Compound & Space group & System & Functional & Bulk modulus B0 [GPa] & experimental value \\
\hline
MoVC & #156 & - & PET-OMat-S (machine-learned potential) & 235 & - \\
CaWO4 & I41/amd & - & PET-OMAD-S (machine-learned potential) & 77 & CaWO4 (I41/a): bulk modulus = 78 GPa \\
B2 NiAl & Pm-3m & at 2.5 GPa & PET-OMAD-S (machine-learned potential) & 167 & NiAl (Pm-3m) at ambient pressure: bulk modulus = 166 GPa \\
CuAl2 (copper dialuminide) & #63 & - & PET-OMAD-S (machine-learned potential) & 97 & CuAl2 (I4/mcm): bulk modulus = 113.4 GPa (4.2 K, ultrasonic pulse-echo) \\
graphite (carbon) & #194 & - & rev-vdW-DF2 & 160 & bulk modulus = 34.8 GPa (graphite) \\
In2AlN3 & #156 & - & PBEsol & 152 & - \\
defect chalcopyrite zinc gallium telluride & - & - & PBEsol & 35 & ZnGa2Te4 (alloy, I-42m): bulk modulus = 39.8 GPa (295 K, diamond-anvil X-ray diffraction to 12.1 GPa) \\
NaNCO & #160 & +1% biaxial strain in the (11-20) plane & PBEsol & 25 & - \\
chalcopyrite AgAlS2 & I-42d & - & PET-OMAD-S (machine-learned potential) & 71 & - \\
B2 SiOs & - & - & AM05 & 326 & - \\
TiNb3C4 & #221 & - & PET-OMAD-S (machine-learned potential) & 265 & - \\
chalcopyrite CdGeP2 & I-42d & - & PBEsol & 73 & - \\
Li5Zr2 & #166 & - & PBEsol & 26 & - \\
antiperovskite Sc3BPb & - & - & PBEsol & 85 & - \\
GaSb (gallium(III) antimonide) & - & at 4 GPa & PBEsol & 70 & GaSb (zincblende, F-43m) at ambient pressure: bulk modulus = 56.35 GPa (single crystal, 300 K) \\
cubic zirconium(IV) carbide & - & - & PET-OMAD-S (machine-learned potential) & 230 & bulk modulus = 227.9 GPa (NaCl type) \\
antifluorite dipotassium monoxide & #225 & - & PET-OMAD-S (machine-learned potential) & 31 & - \\
YC2 (yttrium dicarbide) & #191 & - & PBEsol & 212 & - \\
Al3NAs2 & #119 & - & PBEsol & 95 & - \\
Ba4Se3S & #221 & - & PBEsol & 42 & - \\
NiRuCu2 & I4/mmm & - & PBEsol & 214 & - \\
Na & Im-3m & at 6 GPa & LDA & 29 & Na (Im-3m) at ambient pressure: bulk modulus = 6.8 GPa (isothermal) \\
C15 LaMg2 & Fd-3m & - & r²SCAN & 37 & - \\
pyrite-type platinum diphosphide & #205 & - & PBEsol & 197 & - \\
HfZrN2 & #187 & - & PBEsol & 272 & - \\
Li2AuGa & #216 & - & PET-OMAD-S (machine-learned potential) & 67 & - \\
Hf2VB6 & #166 & - & PBEsol & 269 & - \\
Lu2ZrB6 & #166 & - & PET-OMAD-S (machine-learned potential) & 174 & - \\
GaN (gallium mononitride) & - & - & PBEsol & 190 & bulk modulus = 187 GPa (wurtzite, high-pressure X-ray diffraction) \\
Ga3AlAs4 & R3m & - & PET-OMAD-S (machine-learned potential) & 65 & - \\
3R-copper indium oxide & - & - & PBE & 120 & - \\
RhNiAl2 & #123 & - & PBEsol & 191 & - \\